LiNi2MnO4 (Cmmm, No. 65) by r2SCAN+U → V/N 9.1 Å3/atom
Li3CoO4 (P-1, No. 2) by r2SCAN+U → V/N 8.1 Å3/atom
Ca2HfP2Br2 (R-3m, No. 166) by r2SCAN+rVV10 → V/N 24.8 Å3/atom
YIn2AsSe3 (P3m1, No. 156) by HSE06+D3 → V/N 27.6 Å3/atom
ScPb (P4/mmm, No. 123) by r2SCAN → V/N 24.4 Å3/atom
TaNiPt2 (P21, No. 4) by r2SCAN → V/N 14.5 Å3/atom
Ti4AlPN2 (P-6m2) by PBEsol → V/N 12.4 Å3/atom
Zr2SiAsSe2 (P-4m2) by r2SCAN+rVV10 → V/N 19.0 Å3/atom
CaAu2 (I4/mmm, No. 139) by PBEsol → V/N 21.7 Å3/atom; vs expt.: CaAu2 (Imma): volume = 21.88 Å³/atom (diffraction)
Th5Sc2Ir3 (P4/mbm, No. 127) by r2SCAN → V/N 26.6 Å3/atom
CaPdSi3 (I4mm) by PBEsol → V/N 17.3 Å3/atom
ordered Rb0.5K0.25Na0.25Te (P-6m2, No. 187) by PBE → V/N 44.6 Å3/atom
LiOs2Be7Si2 (P3m1, No. 156) by r2SCAN → V/N 9.7 Å3/atom
NaSb3F10 (P63, No. 173) by rev-vdW-DF2 → V/N 16.0 Å3/atom; vs expt.: volume = 16.14 Å³/atom (diffraction)
Na5Sb2H (P4mm, No. 99) by PBEsol → V/N 25.9 Å3/atom
ZrBrCl (P-6m2, No. 187) by vdW-DF-cx → V/N 22.9 Å3/atom
AuZrN2 (P63/mmc, No. 194) by PBE → V/N 15.0 Å3/atom
SrPd2Si2 (I4/mmm, No. 139) by r2SCAN → V/N 18.5 Å3/atom
Zr3Fe8Sn (P-4m2, No. 115) by r2SCAN → V/N 14.8 Å3/atom
Ti2CH3 (P-3m1, No. 164) by r2SCAN → V/N 7.0 Å3/atom
Mn3GaB (Pm-3m) by r2SCAN → V/N 13.1 Å3/atom
Cs2AgSbTe4 (I-42m) by r2SCAN+rVV10 → V/N 38.3 Å3/atom
NaAuTe (Pnma, No. 62) by r2SCAN → V/N 29.4 Å3/atom; vs expt.: NaAuTe (P63/mmc): volume = 25.54 Å³/atom (diffraction)
SrGa2AsH2 (C2, No. 5), without spin polarization by r2SCAN → V/N 18.9 Å3/atom
NaCaVO4 (P21, No. 4), without spin polarization by r2SCAN → V/N 14.9 Å3/atom; vs expt.: NaCaVO4 (Cmcm): volume = 13.80 Å³/atom (diffraction)
Li3Cu2P2 (R-3m, No. 166) by r2SCAN → V/N 14.3 Å3/atom
Cs2S2 (Immm, No. 71) by r2SCAN → V/N 43.1 Å3/atom; vs expt.: volume = 43.97 Å³/atom (diffraction)
Y14Al19B6 (P-3m1, No. 164) by r2SCAN → V/N 19.0 Å3/atom
NiTe (R-3m, No. 166) by r2SCAN+rVV10 → V/N 21.0 Å3/atom; vs expt.: NiTe (P63/mmc): volume = 18.15 Å³/atom (diffraction)
TaOsSb (P4/nmm, No. 129) by r2SCAN → V/N 19.1 Å3/atom
LiYC (P-6m2, No. 187) by HSE06 → V/N 13.4 Å3/atom
Lu(H2PO2)3 (R-3, No. 148) by r2SCAN → V/N 12.2 Å3/atom